DFT results

| Compound | Symmetry | System | Functional | Remark | Result | lab value |
|---|---|---|---|---|---|---|
| MgZnPN3 | Cc | - | r2SCAN+rVV10 | - | average volume per atom 10.6 Å³/atom | - |
| Ta7Ru16Al9 | Fm-3m | (110) surface | DFT-r2SCAN | - | E_surf 2.81 J/m2 | - |
| Cs2K2Ge3Ta2SiO15 | P1 | - | DFT-HSE06 | - | theoretical minimum direct band gap 5.25 eV | - |
| TiS5 | Cmcm | - | r2SCAN+D4 | - | ρ_calc 2.82 g/cm3; decomposition energy (negative if stable) 105 meV/atom; DOS at EF 0.00 per eV per atom | - |
| GaPO4 | I-4 | - | DFT-HSE06 | - | theoretical band gap 6.81 eV | GaPO4 (P3121): band gap = 7.1 eV |
| In2Cr3O12 | P21/c | (001) surface plane, spin polarization neglected | DFT-r2SCAN | - | E_surf 0.40 J/m2 | - |
| TiRuCl6 | Fdd2 | (110) surface | learned potential, on a structure that it relaxed and DFT didn't | - | machine-learning force field (MLFF) adsorption energy ΔE_ads of H at a geometry relaxed only with the MLFF 0.26 eV; CO adsorption energy E_ads by machine-learned force field (MLFF-optimised geometry, not re-optimised with DFT) -1.66 eV; N2 adsorption energy E_ads by machine-learned force field (MLFF-optimised geometry, not re-optimised with DFT) -0.55 eV | - |
| UO2(SeO3) | P21/m | - | r2SCAN+D4 | - | formation energy per atom -2.24 eV per atom | formation enthalpy = -1522.2 kJ/mol (298.15 K) |
| Ca9CdO10 | Cmmm | gap: HSE06, wavelength: 589, thickness: 500 | r2SCAN with independent particles and HSE06's gap, where absorption reaches 1 per μm | by direct transitions alone, 0.66 eV above the indirect gap | threshold energy hν for an absorption coefficient of 1 per micron 4.46 eV | - |
| Ba2Cu3O5 | Cmmm | - | r2SCAN+U (on a learned potential's structures, which DFT didn't relax again where its forces were small, with any size correction from that potential's own relaxations) | here with no correction for the supercell's size | 3D percolation barrier for vacancy-mediated O migration 1.83 eV | - |
| Y2Mg2Si2Te | P63/mmc | (10-12) surface plane | r2SCAN+rVV10 | - | E_surf 1.09 J/m2 | - |
| CsCuTeS3 | P213 | (100) surface | r2SCAN+rVV10 | - | E_surf 0.35 J/m2 | - |
| Cs2HfO3 | Cmcm | - | r2SCAN+rVV10 | - | theoretical band gap 3.63 eV | - |
| Mo4PdAu3C2 | P-3m1 | (0001) surface plane, slab: large | RPBE | - | RPBE-calculated hydrogen adsorption energy ΔE_H* 0.20 eV; RPBE Ead(CO) -0.62 eV; ΔE(*H) − ΔE(*CO) (GGA-RPBE) 0.83 eV | - |
| Ti5Al7 | C2/m | - | DFT-r2SCAN | - | K0 119 GPa | - |
| FeAlCrO4 | P4122 | - | r2SCAN+U | - | magnetic moment per atom 0.14 μ_B/atom | - |